First-principles data

According to PBE, CaSc<sub>2</sub>Si<sub>2</sub>O<sub>8</sub> (space group P-3c1) has an atomic volume of 14.9 Å3/atom.
At the PBE level, TaGe (space group I41md) shows an atomic volume of 18.1 Å3/atom.
At the r2SCAN level, TiAu2 (space group I4/mmm) (-0.8% biaxial strain in the (001) plane) shows an atomic volume of 16.8 Å3/atom. In the lab, unstrained TiAu2 (I4/mmm) shows a volume of 16.74 Å³/atom (diffraction).
At the PBEsol+D3 level, wurtzite GaAs (space group P63mc) shows an atomic volume of 22.6 Å3/atom. In experiments on GaAs (F-43m), the volume is 22.59 Å³/atom (diffraction).
At the PBE+D3(BJ) level, WMoS<sub>3</sub>Se (space group P3m1) (biaxially strained by +1.2% in the (0001) plane) shows an atomic volume of 18.3 Å3/atom.
According to MACE-MPA-0 (machine-learned potential), Mn<sub>3</sub>CuO<sub>4</sub> (space group R-3m) has an atomic volume of 11.1 Å3/atom.
According to WC, cubic strontium hafnate has an atomic volume of 13.8 Å3/atom.
At the r2SCAN level, Re<sub>3</sub>B (space group Cmcm) (biaxially strained by -0.5% in the (001) plane) shows an atomic volume of 12.3 Å3/atom. When unstrained Re3B (Cmcm) is measured, the volume is 12.21 Å³/atom (diffraction).